Calculated properties

compound  symmetry  case  expt.  theory  remark  result
MnCo3  Pm-3m  -  -  GGA-PBE  doubtful  near-Fermi-level density of states (DOS, window half-width ≈ 0.2 eV) 2.047 states/eV per atom; average band velocity magnitude at E_F 2.070 10⁵ m/s
Sc2In2AlN5  C2/m  -  -  CHGNet 0.3.0 (machine-learned potential)  -  volume 11.5 Å^3/atom
rocksalt InTe  -  (001)-plane biaxial strain: +0.5%  -  DFT-LDA  -  lowest optical-branch frequency at the BZ center (negative for an imaginary mode) 87.21 cm-1
EuTe  Fm-3m  -  volume = 35.68 Å³/atom (diffraction)  MACE-MPA-0 (machine-learned potential)  -  volume 34.7 Å^3/atom
zincblende InAs  -  biaxially strained by -4.5% in the (001) plane, cell otherwise fixed  -  MACE-MPA-0 (machine-learned potential)  -  energy relative to the unstrained structure 47.30 meV/atom; mean biaxial stress (tension positive) -6.237 GPa
LiCaMg2  P4/mmm  (001)-plane biaxial strain: +2.4%  -  SCAN  doubtful  energy relative to the unstrained structure 4.112 meV/atom
AlB3N4  Imm2  P = 1 GPa  -  PBE+D3(BJ)  -  electron band mass 0.60 m_e
Li2Fe2PAs  P4mm  non-spin-polarized  -  LAK  doubtful: it includes the strain energy of another functional's geometry  energy difference E − E(FM start) 116.9 meV per Fe atom
V2WMoO8  P-6m2  -  -  rev-vdW-DF2  -  net spin moment 0.10 μB per atom
HgTe  F-43m  +0.8% uniaxial strain along [001]  HgTe (zinc blende, F-43m): highest zone-centre phonon = 116 cm⁻¹ (film, 1.5 K, resonant Raman scattering)  revPBE+D3(BJ)  without LO-TO splitting  top zone-centre optical mode 116 cm-1
Co3NiSi4  R3  fixed Co3PdSi4 cell  -  GGA-PBEsol  -  near-Fermi-level density of states (DOS, window half-width ≈ 0.2 eV) 0.421 states/eV per atom
ScMn2Sb2  P-3m1  (0001)-plane biaxial strain: +2.4%  -  GGA-PBEsol  -  net spin moment 0.00 μB per atom
ordered HfS0.5Se1.5  P3m1  (0001)-plane biaxial strain: +1%  -  r²SCAN+rVV10  -  energy relative to the unstrained structure 2.221 meV/atom; mean biaxial stress (tension positive) 1.511 GPa
CdHgAsBr  P3m1  fixed CdHgAsCl cell  -  PBE+D3(BJ)  -  near-Fermi-level density of states (DOS, window half-width ≈ 0.2 eV) 0.122 states/eV per atom
Ba3ZrTi2O9  Pmm2  -  -  SevenNet-0 (machine-learned potential)  -  enthalpy of formation -3.17 eV per atom
MnFe7B4  Cmm2  -  -  GGA-PBEsol  -  enthalpy of formation -0.38 eV per atom